{"compound": "tetragonal Co2Lu2LaB2O3", "space_group": "I4/mmm", "system": "using the LaY2Co2B2O3 cell parameters", "method": "r2SCAN meta-GGA", "density of states within about 0.2 eV of the Fermi level [states/eV per atom]": 0.266}
{"compound": "tetragonal manganese distannide", "space_group": "I4/mcm", "system": "+2.4% uniaxial deformation along [001]", "experimental value": "unstrained MnSn2 (I4/mcm): ordered moment = 2.33 μB (for Mn, neutron diffraction)", "method": "v2-sregTM", "density of states within about 0.2 eV of the Fermi level [states/eV per atom]": 0.512, "spin polarisation near the Fermi level [%]": -25.32, "largest spin moment on one atom [μB]": 2.430}
{"compound": "orthorhombic In2Au3", "space_group": "Fddd", "method": "rSCAN", "density of states within about 0.2 eV of the Fermi level [states/eV per atom]": 0.289}
{"compound": "orthorhombic BiAg6Au2", "space_group": "Immm", "system": "under an applied pressure of 1.5 GPa", "method": "r2SCAN+SOC", "remark": "doubtful: the k-mesh, or the interpolation on it, may be too coarse", "density of states within about 0.2 eV of the Fermi level [states/eV per atom]": 0.247}